Computed values

formula  space group  case  theory  remark  result  experiment
zeta-Fe2N-type tungsten semicarbide  -  -  PW91  doubtful: it includes the strain energy of another functional's geometry  E − E(P-31m) -14.99 meV atom⁻¹  -
Al3 As3 In2 N2  No. 160  -  DFT (r2SCAN)  -  electronic density of states near the Fermi level (within about 0.2 eV) 0.078 states/eV per atom  -
ordered Cd1.5Mg0.5SnO3  No. 99  -  rVV10  -  average volume per atom 16.9 Å^3/atom  -
MnTiS2Br2  Pmm2  -  rev-vdW-DF2  -  magnetic moment 0.65 μ_B/atom  -
ordered Al1.5Ga0.5O3  No. 8  -4.5% biaxial strain parallel to (010)  DFT (r2SCAN)  -  effective mass of electrons 0.38 m₀  -
Hf3 O8 Si1  No. 10  external pressure of 12 GPa  mBJ  -  theoretical energy band gap 4.90 eV  -
beta-cuprous mercuric iodide  -  -2.4% biaxial strain parallel to (100)  DFT (r2SCAN)  -  mh* (harmonic average over directions) 0.522 m₀; elastic strain energy 3.120 meV atom⁻¹; direction-averaged in-plane stress σip (positive for tension) -0.608 GPa  -
zirconium mononitride (ZrN)  No. 194  +1.5% biaxial strain parallel to (0001)  PET-OMAD-S (machine-learned potential)  -  average volume per atom 12.0 Å^3/atom  unstrained ZrN (Fm-3m): volume 11.99 Å³/atom (diffraction)
HgZn5Se2Te4  P3m1  -  DFT (r2SCAN)  -  theoretical energy band gap 0.83 eV  -
As1 B2 N1  No. 164  in the B2NP lattice  LAK  -  electronic density of states near the Fermi level (within about 0.2 eV) 0.234 states/eV per atom  -
Ga1 Se1 Te1 Tl1  No. 99  external pressure of 6 GPa  DFT-PBEsol  -  volume change -12.78 %  -
PbFe2HfO6 (lead iron hafnium oxide)  No. 146  -  PET-OMat-S (machine-learned potential)  -  isotropic shear modulus μ (Hill approximation) 52.73 GPa; VRH-averaged elastic modulus E 139.5 GPa; elastic modulus C11 246.9 GPa; elastic modulus C12 120.8 GPa; elastic modulus C13 75.81 GPa; elastic modulus C33 176.2 GPa  -